[GGA-PBEsol] orthorhombic Mg3ZnO4 (space group No. 65): static εr = 12.7
[r²SCAN] tetragonal Sr2ZrSnO6 (space group No. 87), (001)-plane biaxial strain: +1.5%: E(ε) − E(0) = 5.154 meV per atom, average in-plane normal stress (+ tensile, − compressive) = 4.225 GPa
[GGA-PBEsol] Mn2RuPtAs2 (space group Pmn21): atomic volume = 14.5 Å³ per atom
[DFT-LDA] monoclinic Mg4CdCuO6 (space group No. 10): average Cu-site bond length (6 nearest neighbors) = 2.207 Å
[PBE0@PBE] GeSi3 (space group P3m1), +2.4% biaxial strain in the (0001) plane, other dimensions held: calculated minimum direct band gap = 1.405 eV
[PW91] monoclinic WMoSi4 (space group No. 12): electronic DOS in a window of about ±0.2 eV centered on the Fermi energy = 0.081 states/eV per atom
[PET-MAD-S 1.6 (machine-learned potential)] hexagonal BN (space group No. 194), initially NiAs-type (remark: doubtful: it includes the strain energy of another functional's geometry): structural energy difference relative to the P63/mmc form = 1970 meV per atom
[r²SCAN] orthorhombic Sc2GaAl (space group No. 65): electronic DOS in a window of about ±0.2 eV centered on the Fermi energy = 0.505 states/eV per atom, average electron speed at the Fermi level = 3.369 10⁵ m/s
[GGA-PBE] alpha-CaF2: atomic volume = 14.1 Å³ per atom [measured: volume 13.50 Å³/atom (100 K, diffraction)]
[GGA-PBE] tetragonal Sn5SSeTe3 (space group No. 107), (110)-plane biaxial strain: +3%: strain perpendicular to the (110) plane = -0.408 %
[LAK] CuZn (space group R-3m): electronic DOS in a window of about ±0.2 eV centered on the Fermi energy = 0.257 states/eV per atom
[SCAN] orthorhombic In4AlP4As (space group No. 44): formation energy = -0.39 eV/atom
[SevenNet-l3i5+D3(BJ) (machine-learned potential)] trigonal LaYO3 (space group No. 156), (10-10)-plane biaxial strain: -1.5%: softest optical mode frequency at q = 0 (negative if unstable) = 114.5 1/cm
[GGA-PBEsol] cubic CuNi3 (space group No. 221), 4 GPa: softest optical mode frequency at q = 0 (negative if unstable) = 213.9 1/cm
[GGA-PBE] trigonal Ru3Co6Cu5 (space group No. 156): electronic DOS in a window of about ±0.4 eV centered on the Fermi energy = 0.973 states/eV per atom, spin polarisation in the vicinity of the Fermi level = -20.86 %, maximum local spin moment = 1.672 μB
[MACE-MPA-0 (machine-learned potential)] rhombohedral CdB2HfO6 (space group No. 148), (0001)-plane biaxial strain: +0.8%: E(ε) − E(0) = 1.230 meV per atom, average in-plane normal stress (+ tensile, − compressive) = 2.190 GPa
[GFN1-xTB (tight binding)] CuPt-ordered Ga2PAs (space group No. 160): atomic volume = 23.2 Å³ per atom
[DFT-LDA] delta2-MoN, +2.25% biaxial strain parallel to (0001), zero out-of-plane strain: electronic DOS in a window of about ±0.2 eV centered on the Fermi energy = 0.474 states/eV per atom, average electron speed at the Fermi level = 6.792 10⁵ m/s
[r2SCAN+rVV10] tetragonal NiAu (space group No. 123), AFM stacking of FM (001) layers: total magnetic moment per atom = 0.00 μ_B/atom
[DFT-LDA] NiSi (space group Pmmn), -1.2% uniaxial strain along [010]: electronic DOS in a window of about ±0.2 eV centered on the Fermi energy = 0.276 states/eV per atom, average electron speed at the Fermi level = 5.766 10⁵ m/s
[GGA-PBEsol] orthorhombic K6Cl5I (space group No. 65): hole effective mass (harmonic mean over directions) = 1.449 m₀
[GGA-PBE] SnOS (space group P213) (remark: doubtful): atomic volume = 16.3 Å³ per atom
[CHGNet 0.3.0 (machine-learned potential)] rhombohedral Na2TaNbO6 (space group No. 146): atomic volume = 12.4 Å³ per atom
[GGA-PBEsol] orthorhombic CoNiGeSi (space group No. 25), ε_[100] = -1.5%, uniaxial: electronic DOS in a window of about ±0.4 eV centered on the Fermi energy = 0.434 states/eV per atom, spin polarisation in the vicinity of the Fermi level = -21.40 %, maximum local spin moment = 0.486 μB, E(ε) − E(0) = 0.677 meV per atom, applied uniaxial stress (σ > 0 for tension) = -1.168 GPa